First-principles data

HSE gives CaZnMnN₂ in #156 a calculated direct gap E_g^dir of 1.67 eV.

r²SCAN predicts that KLiTl₃Lu₃Cd₃ZnMn₂S₁₃ in #156 has a ρ_calc of 5.46 g/cm^3, an energy above the lowest-energy combination of other phases of 31 meV/atom and a cohesive energy of 3.95 eV atom⁻¹.

r²SCAN+U predicts that YCrSbO₆ in #9 has a maximum magnetic moment on an individual atom of 1.70 μ_B, a saturation magnetization of 0.21 T and an energy by which FM order is favored over the best competing order of 1 meV per magnetic atom.

r²SCAN predicts that the La₃RhSe₂(01-11) surface in #164 has a γ_surf of 0.84 J m-2.

GGA-PBEsol predicts that BaHfAl in Pmmn has a net magnetization of 0.00 Bohr magnetons per atom.

r²SCAN+rVV10 gives GeAs₂S₅ in #14 a calculated bandgap of 1.97 eV.

r²SCAN gives the Mn₃Ir₂Al(100) surface in #227 a γ_surf of 1.91 J m-2.

r²SCAN predicts that Ta₂MoC₂ in #83 has a net magnetization of 0.00 Bohr magnetons per atom.

derived from the RPA on the spins' coupling (on r²SCAN+U's orbitals) gives Fe₂O₃·2H₂O in #5 an energy gain of the best antiparallel spin arrangement over parallel alignment in the random phase approximation of 289 meV per magnetic atom.

r²SCAN+rVV10 predicts that MgZr₂SnO₆ in #193 has an atomic volume of 14.8 Å^3/atom.

r²SCAN predicts that Co₇Zn in #225 has a ρ_calc of 8.90 g/cm^3, an energy above the lowest-energy combination of other phases of 69 meV/atom, a cohesive energy of 4.27 eV atom⁻¹ and a N(E_F) of 0.90 per eV per atom.

r²SCAN+U predicts that NiPd₂O₃ in #66 has an atomic volume of 12.0 Å^3/atom.

the RPA on a reaction (on r²SCAN's orbitals) gives RuTe2 in Pa-3 a ΔE_RPA for decomposition releasing Te(s) of 0.64 eV per Te atom.

r²SCAN+U predicts that Cu₅MnO₄ in #12 (remark: the magnetic order is undecided) has a maximum magnetic moment on an individual atom of 2.78 μ_B, a saturation magnetization of 0.00 T, a magnitude of the spin polarisation of the Fermi-level density of states of 6 % and an energy by which FM order is favored over the best competing order of -41 meV per magnetic atom.

r²SCAN with spin-orbit coupling in second variation predicts that Mn₂TaV₃Sb₂Te₄ in #164 has a μ_orb of the most magnetic atom (r2SCAN) of 0.036 μ_B.

the RPA on formation and cohesion (on r²SCAN's orbitals) gives SiOS in #24 a RPA energy of formation ΔE_f of -1.81 eV atom⁻¹ and an atomisation energy per atom within the random phase approximation (RPA) of 5.02 eV atom⁻¹.

r²SCAN gives Mn₄RuOsZn₂C in #47 a maximum magnetic moment on an individual atom of 3.05 μ_B, a saturation magnetization of 1.35 T, a magnitude of the spin polarisation of the Fermi-level density of states of 12 % and an energy by which FM order is favored over the best competing order of 38.6 meV per magnetic atom.

r²SCAN+rVV10 gives Mg2SnPBr3 in P-3m1 a ρ_calc of 4.20 g/cm^3, an energy above the lowest-energy combination of other phases of 46 meV/atom, a cohesive energy of 3.33 eV atom⁻¹ and a N(E_F) of 0.08 per eV per atom.

r²SCAN predicts that LiAg₂VO₄ in #14 has an atomic volume of 13.5 Å^3/atom.

HSE predicts that C12N in R-3 has a calculated direct gap E_g^dir of 0.84 eV.

r²SCAN predicts that K2Ti5Te8 in P2/m has a calculated bandgap of 0.00 eV.

r²SCAN+rVV10 predicts that LaThN in #129 has a ρ_calc of 9.14 g/cm^3 and a cohesive energy of 6.25 eV atom⁻¹.

r²SCAN gives Ba₂SrAl₂N₄ in #62 a ρ_calc of 5.11 g/cm^3, an energy above the lowest-energy combination of other phases of 8 meV/atom and a cohesive energy of 4.72 eV atom⁻¹.

r²SCAN predicts that Mg₆Sn₅P₁₂ in #217 has a calculated bandgap of 0.51 eV.

r²SCAN predicts that the Sc₂RhIr₁₁Sn₂B₂(101) surface in #25 has a γ_surf of 2.24 J m-2.

r²SCAN gives cubic barium fluoride a bulk modulus B_0 of 61 GPa. As measured, it has a bulk modulus of 56.9 GPa (fluorite, ultrasonics).

DFT (HSE06) predicts that Y₂FeMoO₆ in #146 (start: HSE06) has a HSE06 starting-point band gap for G0W0 of 1.84 eV.

r²SCAN+U gives MnFe2IrO6 in R32 a calculated bandgap of 0.00 eV.

r²SCAN predicts that Mo₃Ag₂Si₅ in #129 has a formation energy from the elements of -0.25 eV atom⁻¹.

r²SCAN gives Hf₃Si₅ in #189 a net magnetization of 0.00 Bohr magnetons per atom.

r²SCAN predicts that Ga₇B₃ in #204 has a ρ_calc of 5.58 g/cm^3, a cohesive energy of 3.61 eV atom⁻¹ and a N(E_F) of 0.463 per eV per atom.

GGA-PBEsol predicts that WMoFe₂ in #160 has an atomic volume of 12.7 Å^3/atom.